Calculated properties

[PBEsol] NbMoSn4 (I4/mcm, #140): density of states within about 0.4 eV of the Fermi level = 0.590 states/eV per atom
[GAM] ordered In0.5Ga0.5S0.5Te0.5 (Pm, #6), point defect Ga_{In} (q = 0) (next to 1 In and 3 S), relative to the pure elements, supercell of 32 atoms (remark: doubtful: it includes the strain energy of another functional's geometry): formation energy = -0.50 eV
[PBEsol] Hf5CoZn4 (P4/mmm), (110) surface, 4.6 Å film: theoretical band gap = 0.00 eV
[MVS] CaIrPtSi2 (P4/nmm), (100) surface, 8.2 Å film: work function = 4.08 eV
[MS-PBEl] Hf2CoNi3Si4 (P-4m2, #115), point defect Bi_{Si} (next to 2 Co, 2 Ni and 1 Si), dopant: Bi, 25%: density of states within about 0.4 eV of the Fermi level = 0.551 states/eV per atom, spin polarisation near the Fermi level = 0.61 %, net spin moment of the cell = 0.966 μB, largest spin moment on one atom = 0.893 μB
[PBEsol+D3(BJ)] Mg2Ga(10-10) (P-62m, #189), slab thickness = 4.7 Å (remark: doubtful: it includes the strain energy of another functional's geometry): surface energy = 1.12 J/m²
[MACE-MPA-0 (machine-learned potential)] Sr2TaN3 (C2/c), Se substituting for N (site 1 of 4), 1 in 12: substitution energy = 0.67 eV
[PET-MAD-S 1.6 (machine-learned potential)] ordered SrPt2Ga0.5Al1.5 (P-4m2, #115), point defect Pt_{Al} (q = 0) (4-fold site), relative to the pure elements, supercell of 30 atoms: formation energy = 0.72 eV
[PBEsol] Ag3In(0001) (P63/mmc, #194), slab thickness = 9.5 Å: density of states within about 0.2 eV of the Fermi level = 0.357 states/eV per atom
[vdW-DF2] Sc3RuCo2Sn3(10-10) (P-62m, #189), slab thickness = 12.8 Å: density of states within about 0.2 eV of the Fermi level = 0.685 states/eV per atom, spin polarisation near the Fermi level = 0.05 %, largest spin moment on one atom = 0.298 μB
[PBEsol] K2LaO6I (Fm-3m, #225), point defect N_{O}, dopant: N, 16.7% (remark: doubtful): theoretical widest gap near the Fermi level = 1.345 eV
[PBEsol] TiSiO4 (P21/c): formation energy = -2.88 eV per atom
[AM05] PdNi4AlP (P4/mmm, #123), point defect Cu_{Pd}, substituted fraction x = 1/4: density of states within about 0.4 eV of the Fermi level = 0.338 states/eV per atom
[PBEsol] InP (P42/mnm, #136): volume = 26.8 Å³ per atom [lab value: InP (F-43m): volume = 25.27 Å³/atom (diffraction)]
[LDA] Ca3InNSb2 (Immm, #71), point defect Sb_{In} (q = 0), relative to the pure elements, supercell of 35 atoms (remark: doubtful: it includes the strain energy of another functional's geometry): formation energy = 0.31 eV
[PET-OMat-S (machine-learned potential)] ordered Cd0.2Hg0.2Zn0.6Te (R3m, #160): formation energy = -0.39 eV per atom